First-principles data

formula, space group, case, functional, remark, result, lab value
Ga3Al3NAs5, Pmm2, +0.8% biaxial strain in the (001) plane, optB88-vdW, -, calculated electronic band gap 0.49 eV, -
tetragonal platinum indium silicide (Pt₅InSi), P4/mmm, -, DFT-PBE, -, E_form -0.53 eV per atom, -
tetragonal cesium lithium zinc fluoride (CsLiZnF₄), P4/mmm, at 8 GPa, HSE06@PBE, -, calculated E_g^dir 7.937 eV, -
breithauptite (NiSb), P6₃/mmc, +1% uniaxial strain along [0001], DFT-r2SCAN, -, min. optical phonon freq. at Γ (imag. as negative) 133.0 cm-1, -
cubic Rb₂SiF₆, -, -, DFT-HSE06, -, calculated electronic band gap 9.13 eV, -
tetragonal lead aluminum tin oxide (PbAl₂SnO₆), P4/mmm, -, DFT-r2SCAN, -, cell volume per atom 10.4 Å^3/atom, -
trigonal CdMgSSe, P3m1, +1% biaxial strain in the (11-20) plane, rSCAN, -, directionally averaged hole effective mass (harmonic mean) 0.475 mₑ, -
rhombohedral NiPd intermetallic, R3̄m, -, DFT-PBE, -, density of states N(E) averaged over approximately E_F ± 0.2 eV 1.622 states/eV per atom; average v_F 2.780 10⁵ m/s; spin polarisation of the electronic states near the Fermi level -77.63 %; largest atomic spin magnetic moment 0.807 μB, -
NaCl-type GdS, -, -, MACE-MPA-0 (machine-learned potential), not the ground state, G_Hill 46.19 GPa; VRH-averaged elastic modulus E 115.8 GPa; elastic stiffness constant C11 190.5 GPa; elastic stiffness constant C12 22.23 GPa; elastic stiffness constant C44 30.19 GPa; Poisson's ratio from the Hill-averaged bulk and shear moduli 0.254, -
rhombohedral Nb₃Mo₃PtAl intermetallic, R3, -, DFT-r2SCAN, -, unit-cell parameter a 7.184 Å; unit-cell parameter c 8.743 Å; ρ_calc 10.05 g/cm^3; ⟨d_NN⟩ 2.587 Å, -
cubic Ti₄C₃N, Pm3̄m, -, DFT (LDA), -, E_form -1.27 eV per atom, -
rhombohedral copper gallium tin oxide (CuGaSn₂O₆), R3, -, DFT-PBE, -, ρ_calc 6.531 g/cm^3; ⟨d_NN⟩ 2.030 Å; unit-cell parameter a 5.391 Å; unit-cell parameter c 14.14 Å; mean distance between the gallium site and the 6 closest atoms 2.072 Å, -
B3 BeSe, -, -, DFT-PBEsol, -, static ε_r 7.7, -
trigonal tungsten molybdenum nitride (WMo₅N₆), P3̄m1, -, PET-OMat-S (machine-learned potential), -, cell volume per atom 10.1 Å^3/atom, -
Zn4SnSiO8, C2/m, -, DFT-PBEsol, -, electron band mass 0.25 mₑ, -
Sn2Si3Ge5, I-4m2, "+3% biaxial strain in the (100) plane, other dimensions held", MACE-MPA-0 (machine-learned potential), -, E_strained − E_unstrained 17.86 meV/atom; direction-averaged in-plane stress σ_ip (positive for tension) 3.578 GPa, -
tetragonal hafnium vanadium nitride (HfVN₂), P4/mmm, -, LAK, -, net magnetic moment μ 0.52 μB/atom, -
trigonal tungsten molybdenum selenide (WMoSe₄), P3̄m1, +1.5% biaxial strain in the (0001) plane, PBE0@PBE, -, calculated electronic band gap 1.82 eV, "Mo0.5W0.5Se2 (monolayer, P63/mmc): optical gap = 1.65 eV (monolayer, 12 K, photoluminescence)"
tetragonal TiTaCo₆ intermetallic, P4/mmm, +3% uniaxial strain along [100], EAM (force field), -, E_strained − E_unstrained 3.628 meV/atom; uniaxial tensile stress (negative in compression) 3.150 GPa, -
Ir2PtNiSi4, Pm, -, DFT-PBEsol, -, E_form -0.70 eV per atom, -
orthorhombic barium calcium zirconium oxide (BaCaZr₂O₆), Imm2, -, DFT-PBEsol, doubtful: it includes the strain energy of another functional's geometry, total energy with respect to the P4/mmm structure -52.87 meV/atom, -
Sc2ZnSi, P4/mmm, -, DFT-PBEsol, -, cell volume per atom 17.6 Å^3/atom, -
SnGeTe2, Cm, -, DFT-HSE06, -, calculated electronic band gap 0.68 eV, -
La2O2Se, P-3m1, -1% biaxial strain in the (0001) plane, DFT-PBE, -, cell volume per atom 20.6 Å^3/atom, unstrained La2O2Se (P-3m1): volume = 20.44 Å³/atom (diffraction)
monoclinic tin lead sulfide (SnPb₃S₄), Pm, -, rev-vdW-DF2, -, ρ_calc 6.906 g/cm^3; ⟨d_NN⟩ 2.906 Å; unit-cell parameter a 4.207 Å; unit-cell edge length b 4.187 Å; unit-cell parameter c 11.86 Å; conventional-cell β 90.02 degrees, -
cubic Ba₂PrSbO₆, Fm3̄m, -, SevenNet-l3i5 (machine-learned potential), -, cell volume per atom 16.5 Å^3/atom, -
tetragonal hafnium tantalum boride (HfTaB₂), P4/mmm, -, DFT-PBEsol, without LO-TO splitting, highest phonon wavenumber at q = 0 (without LO–TO splitting) 646 cm-1, -
rhombohedral TiPTe₃, R3̄, -, DFT (LDA), -, net magnetic moment μ 0.00 μB/atom, -
monoclinic GeSi₃C₃Sn, Cm, +1% biaxial strain in the (100) plane, DFT-r2SCAN, -, calculated electronic band gap 0.00 eV, -
hexagonal MoSSe, P6̄m2, +4.5% shear strain between [11-20] and [1-100], GFN1-xTB (tight binding), -, E_strained − E_unstrained 6.113 meV/atom; shearing stress (τ) 2.292 GPa, -
ZrHfO4, P4/mmm, on the lattice of ZrTiO4, DFT-r2SCAN, -, directionally averaged hole effective mass (harmonic mean) 0.692 mₑ, -
monoclinic indium gallium aluminum sulfide (In₂GaAlS₆), Cm, -, PBE0@PBE, -, calculated E_g^dir 3.130 eV, -